{"compound": "HfGeO4", "space_group": "No. 119", "method": "DD-PBE0", "calculated band gap Eg [eV]": 5.53}
{"compound": "YNiSb", "space_group": "No. 216", "system": "-3.6% biaxial strain in the (001) plane", "method": "LDA", "calculated band gap Eg [eV]": 0.20}
{"compound": "Ta2VN3", "space_group": "No. 194", "method": "LDA", "calculated band gap Eg [eV]": 0.00}
{"compound": "Cu2SnSiO6", "space_group": "Pmm2", "system": "on the lattice of Cu2SnGeO6", "method": "HSEsol", "calculated band gap Eg [eV]": 2.59}
{"compound": "BeZn2Te3", "space_group": "No. 44", "method": "HSE06", "calculated band gap Eg [eV]": 2.81}
{"compound": "Te4As3PI4", "space_group": "P3m1", "system": "+2.4% uniaxial strain along [1-100], other dimensions held", "method": "HSE06+D3(BJ)", "calculated band gap Eg [eV]": 1.28}
{"compound": "SrAs2SeS3", "space_group": "No. 1", "method": "HSE06", "calculated band gap Eg [eV]": 2.08}
{"compound": "Ta2W3Ru2", "space_group": "R-3m", "method": "HISS", "calculated band gap Eg [eV]": 0.00}
{"compound": "BaAg2O2", "space_group": "I41/amd", "method": "B3PW91", "calculated band gap Eg [eV]": 3.45}
{"compound": "KNa2POS3", "space_group": "No. 8", "system": "at 1.5 GPa", "method": "DD-PBE0", "calculated band gap Eg [eV]": 5.43}
{"compound": "KHBr2", "space_group": "No. 15", "system": "on the lattice of KHI2", "method": "HSE06", "calculated band gap Eg [eV]": 5.35}
{"compound": "emplectite CuBiS2", "method": "HSE06", "calculated band gap Eg [eV]": 1.34, "lab value": "band gap = 1.65 eV (approximate value)"}
{"compound": "Ti2MoSi", "space_group": "No. 131", "method": "GGA-PBEsol", "calculated band gap Eg [eV]": 0.00}
{"compound": "FrRbK2OCl2", "space_group": "No. 107", "method": "GGA-PBEsol", "calculated band gap Eg [eV]": 1.02}
{"compound": "MgZnO2", "space_group": "No. 156", "system": "+3% uniaxial strain along [0001]", "method": "vdW-DF-cx", "calculated band gap Eg [eV]": 1.77, "lab value": "Mg0.5Zn0.5O (alloy): band gap = 4.5 eV (film, metastable solid solution)"}
{"compound": "BiSb3Te6", "space_group": "Cm", "method": "B1WC", "calculated band gap Eg [eV]": 0.61, "lab value": "BiSb3Te6 (alloy, R-3m): band gap = 0.17 eV (FTIR absorption edge)"}
{"compound": "Mg4Se3O", "space_group": "No. 221", "method": "r²SCAN", "calculated band gap Eg [eV]": 2.11}
{"compound": "ZnO2", "space_group": "Pa-3", "system": "+1% biaxial strain in the (001) plane", "method": "GGA-PBEsol", "calculated band gap Eg [eV]": 2.16, "lab value": "ZnO2 (Pa-3): band gap = 4.6 eV (nanostructure, optical absorption)"}
{"compound": "Mo2Si", "space_group": "No. 140", "system": "+3.6% shear strain between [100] and [001]", "method": "PBEsol+DMFT", "calculated band gap Eg [eV]": 0.00}
{"compound": "Ti3Co", "space_group": "No. 71", "method": "PBEsol+DMFT", "calculated band gap Eg [eV]": 0.00, "lab value": "Ti3Co (phase not stated): band gap = 0 eV (a metal, no gap)"}
{"compound": "Hf2Ir", "space_group": "No. 123", "method": "HSE06", "calculated band gap Eg [eV]": 0.00}
{"compound": "YRuSi", "space_group": "No. 129", "method": "HSE06", "calculated band gap Eg [eV]": 0.00}
{"compound": "Ga6N5As", "space_group": "No. 157", "method": "HSE06", "calculated band gap Eg [eV]": 2.18}
{"compound": "Li2InAlSe4", "space_group": "No. 121", "method": "PBEsol+D3(BJ)", "calculated band gap Eg [eV]": 1.47}
{"compound": "Li6ZrSn", "space_group": "No. 38", "system": "on the lattice of Mg6ZrSn", "method": "HISS", "calculated band gap Eg [eV]": 0.00}
{"compound": "Ca2PdZn2", "space_group": "Immm", "method": "HSE06", "calculated band gap Eg [eV]": 0.00}
{"compound": "CaSi2O5", "space_group": "No. 15", "system": "on the lattice of CaGe2O5", "method": "HSE06", "calculated band gap Eg [eV]": 5.51}
{"compound": "SrLaAu2P2", "space_group": "No. 164", "method": "optB88-vdW", "calculated band gap Eg [eV]": 0.00}
{"compound": "GeSe", "space_group": "No. 166", "system": "on the lattice of GeTe", "method": "MVS", "calculated band gap Eg [eV]": 0.66, "lab value": "unstrained GeSe (orthorhombic, Pnma): band gap = 1.14 eV (single crystal)"}
{"compound": "Ca10MgCd", "space_group": "No. 139", "method": "HSE06", "calculated band gap Eg [eV]": 0.00}
{"compound": "Ta2V2W3", "space_group": "No. 166", "method": "GGA-PBEsol", "calculated band gap Eg [eV]": 0.00}
{"compound": "BAl3P3As", "space_group": "No. 25", "method": "r²SCAN0", "calculated band gap Eg [eV]": 2.43}